LaY2In3Se6 (C2/m, No. 12) (ordering with C2/m symmetry, 56% of pairs unlike) was studied in PET-OMat-S (machine-learned potential), where its atomic volume equals 30 Å3/atom. Sn2Te3 (P1, No. 1) (-0.5% equibiaxial strain in (001)) was studied in r²SCAN, where its atomic volume equals 34 Å3/atom. Within LAK, HfTiP (P-62m, No. 189) (uniaxial strain ∥ [11-20]: +1%) is found to have an atomic volume of 16 Å3/atom. Within r²SCAN, Ni4BGe (P4/mmm, No. 123) is found to have an atomic volume of 11 Å3/atom. In the lab, C14H22CuN4 (P-1) at ambient pressure shows a volume of 8.91 Å³/atom (173 K, diffraction). C14H22CuN4 (P-1) (at 0.5 GPa) was studied in r²SCAN+D3(BJ)-ATM (remark: doubtful: the cell isn't fully relaxed), where its atomic volume equals 8 Å3/atom. Within GGA-PBEsol, Cd3Be2Te5 (R3m) is found to have an atomic volume of 29 Å3/atom. NbCoSe2 (P-4m2) was studied in rVV10, where its atomic volume equals 22 Å3/atom. Experiment gives C10H4F2O2S (Pnma) at ambient pressure a volume of 11.22 Å³/atom (120 K, diffraction). C10H4F2O2S (Pnma, No. 62) (pressure: 3 GPa) was studied in rVV10, where its atomic volume equals 10 Å3/atom. CH4N2Te (Pnma) was studied in HSE06+D3, where its atomic volume equals 14 Å3/atom. Mn2Fe3Zn4 (P-3m1, No. 164) (pressure: 12 GPa) was studied in r²SCAN, where its atomic volume equals 12 Å3/atom. Hg4SSeTe2 (C2/m, No. 12) was studied in r²SCAN, where its atomic volume equals 25 Å3/atom. Within MACE-MPA-0 (machine-learned potential), TiNbC2 (P4/mmm) is found to have an atomic volume of 11 Å3/atom. Within GGA-PBEsol, Rb2MnFeC6N6 (Fm-3m) (+1% uniaxial strain along [111]) is found to have an atomic volume of 15 Å3/atom. Within r²SCAN, MgHg4Zn3S8 (P3m1) is found to have an atomic volume of 23 Å3/atom. LiCa2RuO6 (I4/m, No. 87) was studied in SevenNet-0 (machine-learned potential), where its atomic volume equals 11 Å3/atom. Within GGA-PBEsol, SrNiCuSi (R3m, No. 160) is found to have an atomic volume of 19 Å3/atom.